First-principles data

We ran DFT (PBEsol) on ordered Sc0.25Ga0.25Al0.5N [P-42m, #111] and found that its calculated largest gap near EF is 2.957 eV and its calculated highest occupied to lowest unoccupied eigenvalue gap is 2.957 eV.

When the point defect S_Cl in rock-salt silver chloride [Fm-3m, #225] (with 12.5% sulfur) is calculated with HSE03, the calculated largest gap near EF is 1.692 eV, the calculated highest occupied to lowest unoccupied eigenvalue gap is 0.000 eV, the net spin magnetisation per cell is 0.997 Bohr magnetons and the maximum site-projected spin moment is 0.223 Bohr magnetons. In the lab, undoped AgCl (Fm-3m) shows a band gap of 3.0 eV.